DFT results

DFT (PBEsol) gives wurtzite boron arsenide (under 16 GPa pressure) (remark: without LO-TO splitting) an ω_max(Γ) of 784 cm-1. In experiments on BAs (zinc blende, F-43m) at ambient pressure, the highest zone-centre phonon is 697.7 cm⁻¹ (single crystal, Raman spectroscopy). PBEsol+SOC predicts that VAu4 [I4/m] (remark: not the ground state) has a net magnetization of 0.38 μB/atom. Measurements on it find a saturation moment per atom of 0.184 μB (Ni4Mo type). DFT (r2SCAN) gives ZrCuAl [P-6m2] a theoretical density of 5.966 g cm⁻³, a lattice parameter a of 4.213 Å and an average nearest-neighbor distance at the 3-coordinate Al site of 2.453 Å. PET-OMat-S (machine-learned potential) predicts that Mo2Rh3Ni [P-6m2] has an elastic tensor component C44 of 92.66 GPa, a ν (Hill average) of 0.317, a polycrystalline longitudinal sound velocity of 5.667 km/s, an aggregate shear-wave velocity VS of 2.932 km/s and a Debye temperature ΘD from the average sound velocity of 404.2 K. optB86b-vdW gives ordered Ta0.5Nb1.5Sn [Amm2] (remark: doubtful: it includes the strain energy of another functional's geometry) a formation energy of -0.15 eV/atom. hybrid DFT (HSE06) predicts that BaV2PdO8 [P-3] has a calculated E_gap of 3.34 eV. DFT (r2SCAN) predicts that Ti4GaPb [P-6m2] has an atomic volume of 17.5 Å³ per atom. PBEsol+DMFT gives W3VSi2C6 [P3m1] (under 5 GPa pressure) a largest long-lived d-shell local moment in the paramagnetic state of 0.204 μ_B, a largest instantaneous d-electron local moment of 1.705 μ_B and a quasiparticle mass enhancement of 1.061. WC predicts that CdTiO3 [Cmc21] (remark: doubtful: it includes the strain energy of another functional's geometry) has a formation energy of -2.21 eV/atom. As measured, CdTiO3 (α) has a formation enthalpy of -294.42 kcal/mol, or -2.5535 eV/atom (298 K). r²SCAN+D3(BJ) predicts that Au2AsPSe8 [C2] has an electron band mass of 0.61 m₀. hybrid DFT (HSE06) gives YNi2Ga4 [I4/mmm] a calculated E_gap of 0.00 eV. DFT (PBEsol) gives Cs2RhClBr5 [I4mm] (remark: without LO-TO splitting) an ω_max(Γ) of 299 cm-1. hybrid DFT (HSE06) predicts that CaCu2SiSe4 [I-42m] (on the lattice of CaCu2SiS4) has a calculated E_gap of 2.30 eV. DFT (PBEsol) predicts that In3Ga5P8 [R3m] has an atomic volume of 22.0 Å³ per atom. DFT (LDA) predicts that beta-Ti3Au has a formation energy of -0.45 eV/atom. DFT (LDA) predicts that MgGa2SeSTe2 [P1] has an electron band mass of 0.18 m₀. DFT (PBEsol) predicts that Ta3Ge4Si2 [C222] (remark: without LO-TO splitting) has an ω_max(Γ) of 380 cm-1. DFT (PBEsol) gives RbMg4Sb3 [P4/mmm] (under 2 GPa pressure) (remark: without LO-TO splitting) an ω_max(Γ) of 285 cm-1. optB86b-vdW gives ordered Ti0.25Hf0.75S1.25Se0.75 [P3m1] (remark: doubtful: it includes the strain energy of another functional's geometry) a formation energy of -1.52 eV/atom. DFT (r2SCAN) predicts that α-vanadium pentoxide [Pmmn] (remark: without LO-TO splitting) has an ω_max(Γ) of 1055 cm-1. Experiment gives it a highest zone-centre phonon of 992 cm⁻¹ (Raman spectroscopy). DFT (r2SCAN) gives CaMgTl2BrCl5 [P1] (under 2 GPa pressure) a static dielectric constant κ of 13.3. HSE12 gives magnesium orthosilicate [P-3m1] a calculated E_gap of 7.20 eV. Experiment gives Mg2SiO4 (forsterite, olivine, Pnma) a band gap of 8.8 eV (approximate). PET-OMAD-S (machine-learned potential) predicts that W2RuPt [Cmmm] has a formation energy of -0.11 eV/atom. DFT (LDA) predicts that ZrSiS [P4/nmm] has a calculated E_gap of 0.00 eV. As measured, it has a band gap of 0 eV (tetragonal layered, metallic, no gap). r²SCAN+D3(BJ) predicts that TeSe2 [R-3m] (+0.5% axial strain in the [1-100] direction) has an atomic volume of 28.0 Å³ per atom. WC predicts that ordered BaSi0.5Ge0.5O3 [P21] (remark: doubtful: it includes the strain energy of another functional's geometry) has a formation energy of -2.78 eV/atom. PBEsol+DMFT predicts that BaMnWO6 [P312] (+2% axial strain in the [11-20] direction) has a calculated E_gap of 2.32 eV. DFT (PBEsol) predicts that LiAgAl2S4 [I-42m] has a static dielectric constant κ of 7.6. DFT (r2SCAN) gives Mo2N [R-3m] (at 4 GPa) a density of states within about 0.2 eV of the Fermi energy of 0.531 states/eV per atom and a Fermi velocity averaged over the Fermi surface of 4.118 10⁵ m/s. PET-OMAD-S (machine-learned potential) gives NbPtAl2 [P4/mmm] a formation energy of -0.62 eV/atom. PET-OMat-S+D3(BJ) (machine-learned potential) gives ordered Al1.5In0.5S3 [Cm] an atomic volume of 24.7 Å³ per atom. DFT (PBEsol) gives Hf5GeN8 [R-3m] (remark: doubtful) an average high-frequency dielectric constant of 9.619 and a n∞ (orientational average) of 3.101.